Computed values

formula, symmetry, system, observed, method, remark, result
NbTiC, "P3m1, #156", -, -, SevenNet-l3i5 (machine-learned potential), -, V/N 13.8 Å³/atom
MgIn2S4, Fd-3m, -, -, MACE-MPA-0 (machine-learned potential), -, ΔHf -0.82 eV per atom
Tl2TiF6, "P-3m1, #164", -, "a = 5.961, c = 4.856 Å (powder X-ray diffraction)", PBE, -, unit-cell edge length a 6.039 Å; lattice parameter c 4.982 Å; density 6.023 g/cc; mean NN distance 2.152 Å
TlAg3Se2, "C2/m, #12", under biaxial strain of -2.4% in the (001) plane, -, PBE, doubtful: the gap is so narrow that the bands may be inverted, electron effective mass m* 0.24 mₑ
Cs2RbI3, "I4/mmm, #139", -1.5% [001] uniaxial strain, -, MACE-MPA-0+D3(BJ) (machine-learned potential), -, strain energy 1.039 meV per atom; uniaxial stress σ (positive in tension) -0.435 GPa
Na3LiFe4O8, "P1, #1", -, -, PBEsol, -, largest atomic spin magnetic moment 3.507 μ_B
cubic BaTiO3, Pm-3m, -, "band gap = 3.41 eV (thermal gap from high-temperature equilibrium conductivity (above 600 C), conductivity minimum vs PO2)", GW (G₀W₀@PBEsol), -, computed minimum direct band gap 3.256 eV
KBBF (KBe2BO3F2), -, -, "refractive index = 1.406 (single crystal, at 589.3 nm, along c, oil immersion), size of the birefringence = 0.088 (at 400 nm, optically negative)", PBE, -, minimum optical phonon frequency ω_min at the Γ point (imaginary modes negative) 79.06 cm-1; mean high-frequency relative permittivity 2.159; direction-averaged n(0) 1.470; optical birefringence (extraordinary minus ordinary) -0.091
TiSiN2O, "Cc, #9", under biaxial strain of -1.2% in the (010) plane, -, r²SCAN, -, unit-cell edge length a 9.431 Å; cell parameter along the b axis 5.875 Å; lattice parameter c 5.023 Å; density 2.863 g/cc; mean NN distance 1.702 Å; shortest Ti nearest-neighbour distance 1.811 Å
Co, Fm-3m, -, "saturation moment per atom = 1.7 μB (fcc, bulk phase value)", WC, -, net magnetic moment μ 1.65 μB/atom
AsSI, Pnma, "+2% biaxial strain in the (001) plane, other dimensions held", -, rev-vdW-DF2, -, strain energy 3.509 meV per atom; avg. in-plane stress (+ = tension) 1.043 GPa
zinc-blende CdSe, F-43m, -, "band gap = 1.7 eV (zincblende, 300 K)", LDA, -, computed minimum direct band gap 0.538 eV
CdSiSb2, "P4/mmm, #123", lattice fixed to that of ZnSiSb2, -, r²SCAN, doubtful, mean Fermi speed 10.27 10⁵ m/s
IrPt2PdSi4, "Pm, #6", under biaxial strain of +1% in the (001) plane, -, PBE, -, electronic DOS in a window of about ±0.2 eV centered on the Fermi energy 0.249 states/eV per atom; strain energy 2.607 meV per atom; avg. in-plane stress (+ = tension) 2.755 GPa
Co3Ag, "Pmmm, #47", -, -, PBE, -, electronic DOS in a window of about ±0.2 eV centered on the Fermi energy 1.089 states/eV per atom; mean Fermi speed 2.778 10⁵ m/s; DOS spin polarization near EF -71.50 %; largest atomic spin magnetic moment 1.708 μ_B
Sc2TaNbN4, "P-6m2, #187", P-6m2 atomic arrangement with 20% mixed pairs, -, RPBE, -, computed energy band gap 0.00 eV
In4Al2P5As, Pm, on the lattice of In4Ga2P5As, -, PBE, -, directional harmonic mean hole mass ⟨1/mh*⟩⁻¹ 0.371 mₑ
MgZnO2, "F-43m, #216", -, -, rigid-ion Morse (force field), -, total-energy difference E − E(ordered P-4m2) 0.790 meV per atom
nickel, -, -, "ordered moment = 0.6 μB (for Ni, reduced to saturation at 0 K)", revPBE, -, electronic DOS in a window of about ±0.2 eV centered on the Fermi energy 1.742 states/eV per atom; mean Fermi speed 2.779 10⁵ m/s; DOS spin polarization near EF -80.01 %; largest atomic spin magnetic moment 0.668 μ_B
D03 Fe3Ga, Fm-3m, -, -, PBE, -, net magnetic moment μ 1.54 μB/atom
YCrGe3, "P63/mmc, #194", -, -, PBEsol, -, net magnetic moment μ 0.26 μB/atom
Li3Ga, "Fm-3m, #225", -, -, MACE-MPA-0 (machine-learned potential), -, "speed of sound (longitudinal, polycrystalline) 4.243 km s⁻¹; aggregate shear-wave velocity VS 2.497 km s⁻¹; θD from the mean sound velocity 325.2 K"
Li4VH4, "I4/m, #87", -, -, PBEsol, not the ground state, net magnetic moment μ 0.33 μB/atom
KMgSb, "P4/nmm, #129", -, -, PBEsol+D3(BJ), -, minimum optical phonon frequency ω_min at the Γ point (imaginary modes negative) 77.45 cm-1